{"compound": "Al₂Mg₂S₅", "space_group": "P3̄m1, no. 164", "system": "temperature: 300, grain: 20", "method": "Boltzmann equation in PET-MAD, on a structure that the potential relaxed and DFT didn't", "share of the lattice thermal conductivity that is tunnelling between modes at 300 K by the Boltzmann equation in a learned potential [%]": 1.76, "share of the heat-carrying phonons' scattering that is by four-phonon collisions at 300 K by the Boltzmann equation in a learned potential [%]": 5.7, "free path beyond which half of the heat is carried at 300 K by the Boltzmann equation in a learned potential [nm]": 25.8, "lattice thermal conductivity along a at 300 K by the Boltzmann equation in a learned potential [W/(m K)]": 15.01, "lattice thermal conductivity along b at 300 K by the Boltzmann equation in a learned potential [W/(m K)]": 15.01, "lattice thermal conductivity along c at 300 K by the Boltzmann equation in a learned potential [W/(m K)]": 0.87}
{"compound": "GaLiGeO₄", "space_group": "Imma, no. 74", "system": "temperature: 300", "method": "Boltzmann equation in PET-OMat, on a structure that the potential relaxed and DFT didn't", "share of the lattice thermal conductivity that is tunnelling between modes at 300 K by the Boltzmann equation in a learned potential [%]": 4.00, "share of the heat-carrying phonons' scattering that is by four-phonon collisions at 300 K by the Boltzmann equation in a learned potential [%]": 3.0, "free path beyond which half of the heat is carried at 300 K by the Boltzmann equation in a learned potential [nm]": 63.2, "lattice thermal conductivity along a at 300 K by the Boltzmann equation in a learned potential [W/(m K)]": 13.11, "lattice thermal conductivity along b at 300 K by the Boltzmann equation in a learned potential [W/(m K)]": 11.75, "lattice thermal conductivity along c at 300 K by the Boltzmann equation in a learned potential [W/(m K)]": 12.86}
{"compound": "ZnCo2O4", "space_group": "Fd-3m", "system": "temperature: 300", "method": "Boltzmann equation in PET-MAD, on a structure that the potential relaxed and DFT didn't", "share of the lattice thermal conductivity that is tunnelling between modes at 300 K by the Boltzmann equation in a learned potential [%]": 1.45, "share of the heat-carrying phonons' scattering that is by four-phonon collisions at 300 K by the Boltzmann equation in a learned potential [%]": 4.5, "free path beyond which half of the heat is carried at 300 K by the Boltzmann equation in a learned potential [nm]": 170.3, "lattice thermal conductivity along a at 300 K by the Boltzmann equation in a learned potential [W/(m K)]": 54.50, "lattice thermal conductivity along b at 300 K by the Boltzmann equation in a learned potential [W/(m K)]": 54.50, "lattice thermal conductivity along c at 300 K by the Boltzmann equation in a learned potential [W/(m K)]": 54.50}
{"compound": "ZnGa₂O₄ (zinc gallium oxide)", "space_group": "Fd3̄m, no. 227", "system": "temperature: 300", "method": "Boltzmann equation in PET-MAD, on a structure that the potential relaxed and DFT didn't", "share of the lattice thermal conductivity that is tunnelling between modes at 300 K by the Boltzmann equation in a learned potential [%]": 3.67, "share of the heat-carrying phonons' scattering that is by four-phonon collisions at 300 K by the Boltzmann equation in a learned potential [%]": 3.7, "free path beyond which half of the heat is carried at 300 K by the Boltzmann equation in a learned potential [nm]": 112.5, "lattice thermal conductivity along a at 300 K by the Boltzmann equation in a learned potential [W/(m K)]": 21.18, "lattice thermal conductivity along b at 300 K by the Boltzmann equation in a learned potential [W/(m K)]": 21.18, "lattice thermal conductivity along c at 300 K by the Boltzmann equation in a learned potential [W/(m K)]": 21.18, "expt.": "thermal conductivity = 22.1 W/(m K) (single crystal, 295 K, laser flash diffusivity), thermal conductivity = 22.13 W/(m K) (spinel, single crystal, 298 K)"}
{"compound": "Sr2RuH6", "space_group": "Fm-3m", "system": "temperature: 300", "method": "Boltzmann equation in PET-MAD, on a structure that the potential relaxed and DFT didn't", "share of the lattice thermal conductivity that is tunnelling between modes at 300 K by the Boltzmann equation in a learned potential [%]": 1.40, "share of the heat-carrying phonons' scattering that is by four-phonon collisions at 300 K by the Boltzmann equation in a learned potential [%]": 15.0, "free path beyond which half of the heat is carried at 300 K by the Boltzmann equation in a learned potential [nm]": 73.3, "lattice thermal conductivity along a at 300 K by the Boltzmann equation in a learned potential [W/(m K)]": 16.77, "lattice thermal conductivity along b at 300 K by the Boltzmann equation in a learned potential [W/(m K)]": 16.77, "lattice thermal conductivity along c at 300 K by the Boltzmann equation in a learned potential [W/(m K)]": 16.77}
{"compound": "SrZn2O3", "space_group": "Immm", "system": "temperature: 300", "method": "Boltzmann equation in PET-MAD, on a structure that the potential relaxed and DFT didn't", "share of the lattice thermal conductivity that is tunnelling between modes at 300 K by the Boltzmann equation in a learned potential [%]": 9.45, "share of the heat-carrying phonons' scattering that is by four-phonon collisions at 300 K by the Boltzmann equation in a learned potential [%]": 11.4, "free path beyond which half of the heat is carried at 300 K by the Boltzmann equation in a learned potential [nm]": 12.5, "lattice thermal conductivity along a at 300 K by the Boltzmann equation in a learned potential [W/(m K)]": 3.94, "lattice thermal conductivity along b at 300 K by the Boltzmann equation in a learned potential [W/(m K)]": 4.96, "lattice thermal conductivity along c at 300 K by the Boltzmann equation in a learned potential [W/(m K)]": 4.69}
{"compound": "CuZn2GaTe4", "space_group": "I-42m", "system": "temperature: 300", "method": "Boltzmann equation in PET-MAD, on a structure that the potential relaxed and DFT didn't", "share of the lattice thermal conductivity that is tunnelling between modes at 300 K by the Boltzmann equation in a learned potential [%]": 0.72, "share of the heat-carrying phonons' scattering that is by four-phonon collisions at 300 K by the Boltzmann equation in a learned potential [%]": 15.1, "free path beyond which half of the heat is carried at 300 K by the Boltzmann equation in a learned potential [nm]": 188.1, "lattice thermal conductivity along a at 300 K by the Boltzmann equation in a learned potential [W/(m K)]": 12.51, "lattice thermal conductivity along b at 300 K by the Boltzmann equation in a learned potential [W/(m K)]": 12.51, "lattice thermal conductivity along c at 300 K by the Boltzmann equation in a learned potential [W/(m K)]": 13.24}
{"compound": "AgGaS₂ (AGS)", "space_group": "I4̄2d, no. 122", "system": "temperature: 300", "method": "Boltzmann equation in PET-MAD, on a structure that the potential relaxed and DFT didn't", "share of the lattice thermal conductivity that is tunnelling between modes at 300 K by the Boltzmann equation in a learned potential [%]": 12.50, "share of the heat-carrying phonons' scattering that is by four-phonon collisions at 300 K by the Boltzmann equation in a learned potential [%]": 26.6, "free path beyond which half of the heat is carried at 300 K by the Boltzmann equation in a learned potential [nm]": 12.2, "lattice thermal conductivity along a at 300 K by the Boltzmann equation in a learned potential [W/(m K)]": 1.05, "lattice thermal conductivity along b at 300 K by the Boltzmann equation in a learned potential [W/(m K)]": 1.05, "lattice thermal conductivity along c at 300 K by the Boltzmann equation in a learned potential [W/(m K)]": 0.88, "expt.": "thermal conductivity = 1.5 W/(m K) (in the basal plane, 293 K), thermal conductivity = 1.4 W/(m K) (along c, 300 K)"}